Calculated properties

BEEF-vdW gives LaScTe3 in Pnma an atomic volume of 32.6 Å3/atom.
r2SCAN meta-GGA gives V2FeSi in Ama2 an atomic volume of 12.1 Å3/atom.
DFT (PBE) gives Rb3VS4 in I-43m an atomic volume of 32.7 Å3/atom. When Rb3VS4 (Pnma) is measured, the volume is 29.94 Å³/atom (153 K, diffraction).
r2SCAN meta-GGA predicts that Na2MoPdAs2 in Pccm has an atomic volume of 20.1 Å3/atom.
r2SCAN+rVV10 gives CaBe4CN2 in P4/mmm an atomic volume of 8.1 Å3/atom.
r2SCAN meta-GGA predicts that Rb2AgCuF6 in P4/mbm has an atomic volume of 15.5 Å3/atom.
r2SCAN meta-GGA gives CuCr2Se3Br in Ima2 an atomic volume of 20.8 Å3/atom.
r2SCAN meta-GGA predicts that Li4Cu2NiO5 in Pmmm has an atomic volume of 10.2 Å3/atom.
r2SCAN+U gives Fe3VO6 in C2/m an atomic volume of 10.9 Å3/atom.
r2SCAN meta-GGA gives BaLaMnFeO6 in I-4 an atomic volume of 12.0 Å3/atom.
r2SCAN meta-GGA predicts that ZrGeTe in P4/nmm has an atomic volume of 23.9 Å3/atom. As measured, it has a volume of 21.42 Å³/atom (diffraction).
r2SCAN meta-GGA predicts that PdClF in Pmn21 has an atomic volume of 17.2 Å3/atom.